DFT results

compound & symmetry & system & theory & remark & result & experiment \\
\hline
B2 TiPt & Pm$\bar{3}$m & - & revPBE & - & density of states within about 0.2 eV of the Fermi level 1.467 states/eV per atom & - \\
Mn$_4$Fe$_4$CO & Pmmm & - & SevenNet-l3i5 (machine-learned potential) & doubtful: it relaxed to a cell whose proportions differ from the given one's by over 8%; without LO-TO splitting & highest zone-center phonon 2187 cm⁻¹ & - \\
B2 FeAl & - & (001) in-plane biaxial strain of +1.6%, no out-of-plane cell relaxation & DFT (PBEsol) & - & density of states within about 0.2 eV of the Fermi level 1.153 states/eV per atom; mean Fermi velocity 2.951 10⁵ m/s; spin polarisation near the Fermi level -76.33 %; largest spin moment on one atom 0.771 μB & unstrained FeAl (Pm-3m): ordered moment 0 μB (for Fe) \\
Cd$_4$S$_2$SeTe & P3m1 & P3m1-ordered, unlike-pair fraction 10% & HSE06 hybrid DFT & - & computed band gap 0.66 eV & - \\
CsCl-type VMn & - & applied [001]–[110] shear of +3.6% & DFT (PBEsol) & - & mean distance to the nearest neighbour 2.415 Å; shortest distance from Mn to its first shell of neighbours 2.415 Å; longest distance from Mn to its first shell of neighbours 2.498 Å & - \\
Cu$_2$NBr & C2 & in the Cu$_2$NCl lattice & DFT (PBEsol) & - & mean distance to the nearest neighbour 2.017 Å; mean distance from the Br site to its 4 nearest neighbours 2.469 Å & - \\
GeS & R3m & - & LAK & doubtful: it includes the strain energy of another functional's geometry & energy relative to the rocksalt structure -57.16 meV/atom & - \\
D022 TaAl$_3$ & I4/mmm & in the MoAl$_3$ lattice & r2SCAN meta-GGA & - & density of states within about 0.2 eV of the Fermi level 0.124 states/eV per atom & - \\
CeAlGe & I4$_1$md & uniaxial strain ε = +1.5% along [100] & SevenNet-l3i5 (machine-learned potential) & - & energy relative to the unstrained cell 1.132 meV/atom; uniaxial stress, positive in tension 1.097 GPa & - \\
KTlBr$_2$ & P$\bar{3}$m1 & in the KTlI$_2$ lattice & PBE0 & - & computed smallest direct gap 4.899 eV & - \\
WMoS$_3$Te & P3m1 & -1.5% (0001) biaxial strain & PBE+D3(BJ) & - & volume 18.4 Å³ per atom & - \\
InAl$_2$P$_3$ & P3m1 & - & RPBE & - & volume 23.1 Å³ per atom & - \\
Pb$_2$MgSeTe$_2$ & P3m1 & at 3 GPa & DFT-LDA & - & elastic constant C44 47.51 GPa; Poisson's ratio (Hill average) 0.307; longitudinal speed of sound in a polycrystal 3.623 km/s; transverse speed of sound in a polycrystal 1.913 km/s; elastic Debye temperature 212.3 K & - \\
GaAl4PAs4 & R3m & +2% biaxial strain in the (0001) plane & DFT (PBEsol) & - & computed smallest direct gap 0.926 eV & - \\
BAl$_5$N$_6$ & R3 & - & DFT (PBEsol) & - & computed band gap 4.27 eV & - \\
VSnSe$_4$ & P$\bar{3}$m1 & +1.5% (0001) biaxial strain & PBE+D3(BJ) & - & density of states within about 0.2 eV of the Fermi level 0.502 states/eV per atom; spin polarisation near the Fermi level 73.00 %; largest spin moment on one atom 1.348 μB; energy relative to the unstrained cell 3.498 meV/atom; mean in-plane stress, positive in tension 1.565 GPa & - \\
Bi$_4$PO$_4$I & C2/m & - & DFT (PBEsol) & doubtful: the gap is so narrow that the bands may be inverted & hole mass (harmonic mean over directions) 0.382 m_e & - \\
Sc6Ni7Ga16 & Fm-3m & - & DFT (PBE) & - & magnetic moment 0.00 μB per atom & - \\
Ag$_3$Au$_3$Sn$_2$ & Pm & - & SCAN & - & density of states within about 0.2 eV of the Fermi level 0.282 states/eV per atom & - \\
HfZr$_2$TiO$_8$ & C222 & C222-ordered, unlike-pair fraction 50% & DFT (PBEsol) & - & formation energy -3.44 eV per atom & - \\
Pt7NiGe3Si5 & Pm & +1.2% biaxial strain in the (001) plane & MACE-MPA-0 (machine-learned potential) & - & energy relative to the unstrained cell 2.944 meV/atom; mean in-plane stress, positive in tension 2.480 GPa & - \\
Ti3Co2Al2 & C2/m & -1.5% biaxial strain in the (001) plane & DFT (PBEsol) & - & density of states within about 0.2 eV of the Fermi level 0.874 states/eV per atom; energy relative to the unstrained cell 3.750 meV/atom; mean in-plane stress, positive in tension -2.914 GPa & - \\
CrNi$_4$ & I4/m & - & SevenNet-0 (machine-learned potential) & - & shear modulus (Hill average) 67.71 GPa; Young's modulus (Hill average) 181.7 GPa; elastic constant C11 265.6 GPa; elastic constant C12 145.0 GPa; elastic constant C13 169.1 GPa; elastic constant C33 223.6 GPa & - \\
HfZrGe$_2$O$_8$ & C222 & - & SevenNet-0+D3(BJ) (machine-learned potential) & - & bulk modulus 172 GPa & - \\